With GGA-PBEsol, we obtain for hexagonal C2 Hf1 Si1 in P6<sub>3</sub>mc a lowest optical phonon at the zone centre (negative if imaginary) of 45.75 cm⁻¹. Calculations on zinc-blende AlAs in F-43m (-3% biaxial strain in the (001) plane) with GFN1-xTB (tight binding) yield a volume of 21 Å³ per atom. Experiment gives unstrained AlAs (F-43m) a volume of 22.67 Å³/atom (diffraction). With GGA-PBEsol, we obtain for half-Heusler NbCoSb (+1.6% biaxial strain in the (001) plane) a mean Fermi velocity of 2.021 10⁵ m/s, an energy relative to the unstrained cell of 8.086 meV/atom and a mean in-plane stress, positive in tension of 4.729 GPa. Calculations on tetragonal Cl1 Mg1 N3 Zr2 in P4/mmm with GGA-PBEsol yield a shear modulus (Hill average) of 75.25 GPa, a Young's modulus (Hill average) of 196.1 GPa, an elastic constant C11 of 373.7 GPa, an elastic constant C12 of 86.64 GPa, an elastic constant C13 of 54.86 GPa and an elastic constant C33 of 353.6 GPa. Calculations on SiS2 in P21/c (+1.5% biaxial strain in the (100) plane) with PET-OMAD-S+D3(BJ) (machine-learned potential) yield a lowest optical phonon at the zone centre (negative if imaginary) of 79.61 cm⁻¹. Calculations on NiO in P63mc (on the lattice of ZnO) with GGA-PBEsol yield a density of states within about 0.2 eV of the Fermi level of 0.930 states/eV per atom, a mean Fermi velocity of 1.988 10⁵ m/s, a spin polarisation near the Fermi level of -67.17 % and a largest spin moment on one atom of 1.498 μB. In the lab, unstrained NiO (Fm-3m) shows an ordered moment of 1.77 μB (for Ni). Calculations on tetragonal H1 Se1 in P4<sub>1</sub>2<sub>1</sub>2 with SevenNet-l3i5+D3(BJ) (machine-learned potential) yield a bulk modulus of 23 GPa. With GGA-PBE, we obtain for orthorhombic Ir1 Ni3 Si8 in Cmmm a density of states within about 0.4 eV of the Fermi level of 0.258 states/eV per atom. Calculations on monoclinic Mo1 Pt1 Se4 in C2/m with r2SCAN+rVV10 yield a formation energy of -0.3 eV per atom. With r²SCAN, we obtain for TiPdSi2 in Pmmm a volume of 14 Å³ per atom. Calculations on trigonal Mn4 O9 V2 in P-3c1 with PBE+U yield a volume of 11 Å³ per atom. Calculations on trigonal ordered Sn<sub>0.25</sub>Ge<sub>0.375</sub>Si<sub>0.375</sub> in P3m1 with DFT-LDA (remark: doubtful) yield a shear modulus (Hill average) of 41.04 GPa, a Young's modulus (Hill average) of 103.1 GPa, an elastic constant C11 of 123.4 GPa, an elastic constant C12 of 54.78 GPa, an elastic constant C13 of 28.53 GPa and an elastic constant C33 of 163.2 GPa. Calculations on LaYAl2O6 in R32 (-1% uniaxial strain along [0001]) with GGA-PBE yield a lattice constant a of 5.372 Å, a lattice constant c of 12.87 Å, a density of 5.850 g/cm³, a mean distance to the nearest neighbour of 2.001 Å, a shortest distance from La to its first shell of neighbours of 2.408 Å and a longest distance from La to its first shell of neighbours of 2.408 Å. Calculations on wurtzite CuCl with GFN1-xTB (tight binding) yield a volume of 21 Å³ per atom. Experimentally, CuCl (P63mc) has a volume of 21.25 Å³/atom (diffraction). With optB88-vdW, we obtain for GaAl5 in C2/m a density of states within about 0.2 eV of the Fermi level of 0.397 states/eV per atom. With Stillinger-Weber (force field), we obtain for a nanosheet of Mo1 S2 a lowest optical phonon at the zone centre (negative if imaginary) of 269.5 cm⁻¹. With optB88-vdW, we obtain for hexagonal Ca1 In2 in P6<sub>3</sub>/mmc a formation energy of -0.5 eV per atom. With GGA-PBEsol, we obtain for PbZrO2Se in P4/mmm a lattice constant a of 4.141 Å, a lattice constant c of 5.426 Å, a density of 7.307 g/cm³, a mean distance to the nearest neighbour of 2.370 Å, a shortest distance from Se to its first shell of neighbours of 2.713 Å and a longest distance from Se to its first shell of neighbours of 2.928 Å. With GGA-PBE, we obtain for trigonal ordered Al<sub>0.5</sub>Ga<sub>0.5</sub>P in P3m1 (-1% biaxial strain in the (0001) plane) a hole mass (harmonic mean over directions) of 0.316 m_e, an energy relative to the unstrained cell of 2.858 meV/atom and a mean in-plane stress, positive in tension of -1.930 GPa. With r²SCAN, we obtain for trigonal Ag1 As1 Cl1 In1 in P3m1 a volume of 28 Å³ per atom. With GGA-PBE, we obtain for Ruddlesden–Popper Ba<sub>3</sub>Sn<sub>2</sub>O<sub>7</sub> a formation energy of -2.3 eV per atom. Calculations on PdNi in R-3m (-0.75% biaxial strain in the (0001) plane) with GGA-PBE yield a volume of 13 Å³ per atom. Calculations on monoclinic ordered Ta<sub>0.4</sub>Nb<sub>0.6</sub>C in C2/m with r²SCAN yield a volume of 11 Å³ per atom. With GGA-PBE, we obtain for monoclinic O10 P4 Sb1 Ta1 in Pc (-1% biaxial strain in the (010) plane) an electron effective mass of 2.04 electron masses.